1. W3MoO12 (I4mm), -1% uniaxial strain along [110]: PET-OMat-S (machine-learned potential) volume 14.3 Å3/atom
2. CaCuSnO4 (I4mm), at 6 GPa: PBE volume 11.6 Å3/atom
3. beta-antimony(III,V) oxide (C2/c), uniaxial strain ε = +0.8% along [001]: PBEsol+D3(BJ) volume 12.6 Å3/atom; vs lab value: unstrained SbO2 (C2/c): volume 12.66 Å³/atom (diffraction)
4. CoPd (P4/mmm): LDA volume 12.3 Å3/atom